DFT results

At the DFT-r2SCAN level, Ca(AsF6)F (space group P-1) shows a modulus of rigidity (G) of 17.6 GPa, an E-modulus of 46.4 GPa, a Poisson's ratio (μ) of 0.32, a density of 3.65 g/cm^3, an incompressibility K of 40.1 GPa and an A^U of 4.4.
At the r²SCAN+rVV10 level, rhombohedral GaAlBi$_{2}$ (space group R3m) shows a modulus of rigidity (G) of 25.4 GPa, an E-modulus of 64.3 GPa, a Poisson's ratio (μ) of 0.27, a density of 6.74 g/cm^3, an incompressibility K of 45.6 GPa and an A^U of 0.55.
At the DFT-r2SCAN level, hexagonal Sc$_{2}$Fe$_{3}$Ir (space group P6$_{3}$/mmc) shows a modulus of rigidity (G) of 73.9 GPa, an E-modulus of 186 GPa, a Poisson's ratio (μ) of 0.26, a density of 8.19 g/cm^3, an incompressibility K of 128 GPa and an A^U of 0.05.
At the DFT-r2SCAN level, triclinic Ta$_{4}$Nb$_{2}$Mo (space group P$\bar{1}$) shows a modulus of rigidity (G) of 53.3 GPa, an E-modulus of 147 GPa, a Poisson's ratio (μ) of 0.38, a density of 13.5 g/cm^3, an incompressibility K of 202 GPa and an A^U of 0.19.
At the r²SCAN+rVV10 level, orthorhombic La$_{5}$TeS$_{4}$ (space group Immm) shows a modulus of rigidity (G) of 38.2 GPa, an E-modulus of 98.7 GPa, a Poisson's ratio (μ) of 0.29, a density of 5.86 g/cm^3, an incompressibility K of 79.5 GPa and an A^U of 2.9.
According to DFT-r2SCAN, hexagonal Sr$_{3}$SbBO$_{3}$ (space group P6$_{3}$/mmc) has a modulus of rigidity (G) of 38.6 GPa, an E-modulus of 94.6 GPa, a Poisson's ratio (μ) of 0.23, a density of 4.35 g/cm^3, an incompressibility K of 56.1 GPa and an A^U of 0.20.
According to DFT-r2SCAN, orthorhombic Ti$_{2}$CuZn$_{3}$ (space group Pmm2) has a modulus of rigidity (G) of 73.3 GPa, an E-modulus of 183 GPa, a Poisson's ratio (μ) of 0.25, a density of 6.76 g/cm^3, an incompressibility K of 120 GPa and an A^U of 0.22.
In the lab, Y2O3 (Ia-3) shows a shear modulus of 65 GPa, a Young's modulus of 170 GPa (ceramic), a Poisson's ratio of 0.292 (cubic, polycrystal, 298 K, resonance), a density of 5.01 g/cm³ (theoretical density) and a bulk modulus of 147 GPa (C-type cubic bixbyite, powder, high-pressure XRD). According to DFT-r2SCAN, cubic Y2O3 (space group Ia-3) has a modulus of rigidity (G) of 66.1 GPa, an E-modulus of 173 GPa, a Poisson's ratio (μ) of 0.31, a density of 5.02 g/cm^3, an incompressibility K of 149 GPa and an A^U of 0.11.
According to DFT-r2SCAN, cubic ScPdAgZn (space group F$\bar{4}$3m) has a modulus of rigidity (G) of 29.4 GPa, an E-modulus of 81.3 GPa, a Poisson's ratio (μ) of 0.38, a density of 8.14 g/cm^3, an incompressibility K of 116 GPa and an A^U of 2.0.
Measurements on Cs3BP2 (monoclinic) find a density of 3.548 g/cm³ (single crystal, X-ray density). At the r²SCAN+rVV10 level, monoclinic Cs$_{3}$BP$_{2}$ (space group C2/c) shows a modulus of rigidity (G) of 7.5 GPa, an E-modulus of 19.7 GPa, a Poisson's ratio (μ) of 0.31, a density of 3.62 g/cm^3, an incompressibility K of 17.6 GPa and an A^U of 0.51.
At the DFT-r2SCAN level, tetragonal CaScAl$_{2}$ (space group P4/mmm) shows a modulus of rigidity (G) of 32.8 GPa, an E-modulus of 82.1 GPa, a Poisson's ratio (μ) of 0.25, a density of 2.61 g/cm^3, an incompressibility K of 54.5 GPa and an A^U of 6.4.
At the DFT-r2SCAN level, orthorhombic Zr$_{3}$Ir$_{2}$PdIn$_{2}$Al (space group Amm2) shows a modulus of rigidity (G) of 63.1 GPa, an E-modulus of 166 GPa, a Poisson's ratio (μ) of 0.31, a density of 10.2 g/cm^3, an incompressibility K of 144 GPa and an A^U of 1.1.
At the DFT-r2SCAN level, monoclinic Ni$_{4}$PdCu (space group C2/m) shows a modulus of rigidity (G) of 75.8 GPa, an E-modulus of 201 GPa, a Poisson's ratio (μ) of 0.33, a density of 9.75 g/cm^3, an incompressibility K of 195 GPa and an A^U of 1.0.
At the DFT-r2SCAN level, hexagonal InZr$_{4}$N$_{3}$ (space group P6$_{3}$/mmc) shows a modulus of rigidity (G) of 113 GPa, an E-modulus of 281 GPa, a Poisson's ratio (μ) of 0.25, a density of 7.36 g/cm^3, an incompressibility K of 184 GPa and an A^U of 0.04.
At the DFT-r2SCAN level, monoclinic In$_{2}$Rh$_{3}$O$_{8}$ (space group C2/m) shows a modulus of rigidity (G) of 48.3 GPa, an E-modulus of 132 GPa, a Poisson's ratio (μ) of 0.37, a density of 7.16 g/cm^3, an incompressibility K of 169 GPa and an A^U of 0.58.
According to DFT-r2SCAN, orthorhombic Ca$_{4}$Ga$_{3}$Al (space group Pmm2) has a modulus of rigidity (G) of 26.8 GPa, an E-modulus of 64.8 GPa, a Poisson's ratio (μ) of 0.21, a density of 3.14 g/cm^3, an incompressibility K of 33.9 GPa and an A^U of 2.0.
At the DFT-r2SCAN level, orthorhombic Ca$_{2}$Co$_{3}$Rh$_{2}$B$_{4}$ (space group Fmmm) shows a modulus of rigidity (G) of 105 GPa, an E-modulus of 262 GPa, a Poisson's ratio (μ) of 0.24, a density of 6.37 g/cm^3, an incompressibility K of 165 GPa and an A^U of 0.16.
According to r²SCAN+U, CeMo2SbO9 (space group C2/c) has a modulus of rigidity (G) of 22.0 GPa, an E-modulus of 56.7 GPa, a Poisson's ratio (μ) of 0.29, a density of 4.54 g/cm^3, an incompressibility K of 42.6 GPa and an A^U of 0.55.
At the DFT-r2SCAN level, rhombohedral Cr$_{2}$Rh$_{2}$C (space group R$\bar{3}$m) shows a modulus of rigidity (G) of 145 GPa, an E-modulus of 360 GPa, a Poisson's ratio (μ) of 0.24, a density of 9.43 g/cm^3, an incompressibility K of 233 GPa and an A^U of 0.21.
Measurements on BaCl2 (Pnma) find a bulk modulus of 47.2 GPa. Measurements on BaCl2 (α, monoclinic) find a density of 3.856 g/cm³ (297 K). According to r²SCAN+rVV10, cubic BaCl$_{2}$ (space group Fm$\bar{3}$m) has a modulus of rigidity (G) of 13.4 GPa, an E-modulus of 35.5 GPa, a Poisson's ratio (μ) of 0.33, a density of 3.57 g/cm^3, an incompressibility K of 34.4 GPa and an A^U of 0.29.
According to r²SCAN+rVV10, Y4AgTe2Se (space group P2/m) has a modulus of rigidity (G) of 30.9 GPa, an E-modulus of 80.4 GPa, a Poisson's ratio (μ) of 0.30, a density of 6.13 g/cm^3, an incompressibility K of 67.1 GPa and an A^U of 2.2.
At the r²SCAN+rVV10 level, tetragonal CoIn$_{2}$Se$_{4}$ (space group I$\bar{4}$2m) shows a modulus of rigidity (G) of 19.3 GPa, an E-modulus of 49.5 GPa, a Poisson's ratio (μ) of 0.28, a density of 5.37 g/cm^3, an incompressibility K of 37.9 GPa and an A^U of 1.1.
At the DFT-r2SCAN level, orthorhombic Na$_{3}$B$_{6}$O$_{10}$Cl (space group P2$_{1}$2$_{1}$2$_{1}$) shows a modulus of rigidity (G) of 30.7 GPa, an E-modulus of 74.4 GPa, a Poisson's ratio (μ) of 0.21, a density of 2.32 g/cm^3, an incompressibility K of 37.7 GPa and an A^U of 1.8.
At the r²SCAN+rVV10 level, Ta4MoSe10 (space group Cm) shows a modulus of rigidity (G) of 30.5 GPa, an E-modulus of 75.6 GPa, a Poisson's ratio (μ) of 0.24, a density of 8.14 g/cm^3, an incompressibility K of 37.7 GPa and an A^U of 4.4.